Zr4NO (I41md, tetragonal), -3% uniaxial deformation along [001]
functional: DFT-r2SCAN
remark: doubtful: the average over energy may be far from the value at the Fermi level itself, and can even change the other way
density of states within about 0.4 eV of the Fermi level: 0.456 states/eV per atom

Sn4SeS3Te4 (Cm, monoclinic)
functional: vdW-DF-cx
density of states within about 0.4 eV of the Fermi level: 0.253 states/eV per atom

Hf2MnNi3 (R-3m, rhombohedral), parallel spin alignment
functional: DFT-r2SCAN
density of states within about 0.4 eV of the Fermi level: 0.738 states/eV per atom
spin polarisation near the Fermi level: -21.68 %
largest spin moment on one atom: 3.121 μB

HfTi2Fe3Ir3Ga3 (Imm2)
functional: DFT-PBEsol
density of states within about 0.4 eV of the Fermi level: 0.344 states/eV per atom

InAlBAs3 (P3m1, trigonal), P3m1 ordered phase, 33% dissimilar pairs
functional: GAM
density of states within about 0.4 eV of the Fermi level: 0.057 states/eV per atom

In2SnGeGa2Se6 (Amm2, orthorhombic), (001)-plane biaxial strain: +2.25%
functional: DFT-r2SCAN
density of states within about 0.4 eV of the Fermi level: 0.379 states/eV per atom
energy relative to the unstrained cell: 6.349 meV/atom
mean in-plane stress, positive in tension: 1.664 GPa

LaMn7O12 (Im-3, cubic), at 6 GPa
functional: DFT-r2SCAN
density of states within about 0.4 eV of the Fermi level: 0.156 states/eV per atom
spin polarisation near the Fermi level: 99.39 %
largest spin moment on one atom: 3.895 μB
measured: LaMn7O12 (monoclinic quadruple perovskite I2/m, C2/m) at ambient pressure: ordered moment = 3.86 μB (for Mn, 1.5 K, neutron powder diffraction)

Ru5Rh (C2/m, monoclinic), +2.4% (001) biaxial strain, out-of-plane dimension fixed
functional: DFT-r2SCAN
density of states within about 0.4 eV of the Fermi level: 0.938 states/eV per atom
mean in-plane stress, positive in tension: 16.22 GPa

TaHf7N4 (P3m1, trigonal), (0001)-plane biaxial strain: -0.8%
functional: AM05
density of states within about 0.4 eV of the Fermi level: 0.591 states/eV per atom

Ni9ZnSb2 (P4/mmm, tetragonal)
functional: DFT-r2SCAN
density of states within about 0.4 eV of the Fermi level: 0.583 states/eV per atom
spin polarisation near the Fermi level: -18.93 %
largest spin moment on one atom: 0.526 μB

orthorhombic dichromium boride, (001)-plane biaxial strain: +3.6%
functional: DFT-PBEsol
density of states within about 0.4 eV of the Fermi level: 0.859 states/eV per atom
energy relative to the unstrained cell: 45.07 meV/atom
mean in-plane stress, positive in tension: 20.54 GPa

SrScS2 (Imma, orthorhombic), ordered C2/m structure
functional: MS2
density of states within about 0.4 eV of the Fermi level: 0.416 states/eV per atom

SiC (carborundum) (Cm, monoclinic)
functional: DFT-PBEsol
density of states within about 0.4 eV of the Fermi level: 0.167 states/eV per atom

Hf8Ni4As3P (Cm, monoclinic)
functional: rev-vdW-DF2
density of states within about 0.4 eV of the Fermi level: 0.646 states/eV per atom

Mg5Zn (Pmma)
functional: DFT-PBEsol
density of states within about 0.4 eV of the Fermi level: 0.366 states/eV per atom

Hf4FeZn3 (P4/mmm, tetragonal), (001)-layered antiferromagnetic order
functional: DFT-PBEsol
density of states within about 0.4 eV of the Fermi level: 0.545 states/eV per atom
largest spin moment on one atom: 0.838 μB
energy relative to the ferromagnetic start: 3.84 meV per Fe atom

CoNiSi4 (Pmmn, orthorhombic), (100)-plane biaxial strain: +3%
functional: DFT-r2SCAN
density of states within about 0.4 eV of the Fermi level: 0.196 states/eV per atom
mean in-plane stress, positive in tension: 9.198 GPa

IrGe4 (P3121, trigonal), +2% uniaxial deformation along [11-20]
functional: vdW-DF-cx
density of states within about 0.4 eV of the Fermi level: 0.232 states/eV per atom

In6O (R-3m)
functional: v2-sregTM
density of states within about 0.4 eV of the Fermi level: 0.331 states/eV per atom

Ru4Rh2NiAl7 (C2/m, monoclinic), at 6 GPa
functional: DFT-HSE06
density of states within about 0.4 eV of the Fermi level: 0.193 states/eV per atom

VPt2SSe5 (P3m1, trigonal), moments aligned ferromagnetically
functional: mBEEF
density of states within about 0.4 eV of the Fermi level: 0.330 states/eV per atom
spin polarisation near the Fermi level: 56.40 %
largest spin moment on one atom: 1.827 μB

CoPt3 (C2/m, monoclinic), up-up-down-down antiferromagnetic order
functional: DFT-PBEsol
density of states within about 0.4 eV of the Fermi level: 1.489 states/eV per atom
largest spin moment on one atom: 1.759 μB
energy relative to the parallel start: 207.5 meV per Co atom
measured: CoPt3 (Cu3Au type, Pm-3m): ordered moment = 1.64 μB (for Co, atomically ordered)

Cu2CdGeS2Te2 (Ama2, orthorhombic), (100)-plane biaxial strain: +0.8%
functional: DFT-PBEsol
density of states within about 0.4 eV of the Fermi level: 0.177 states/eV per atom
energy relative to the unstrained cell: 1.002 meV/atom
mean in-plane stress, positive in tension: 0.845 GPa

SnHg5S3TeSe2 (Cm, monoclinic)
functional: WC
density of states within about 0.4 eV of the Fermi level: 0.193 states/eV per atom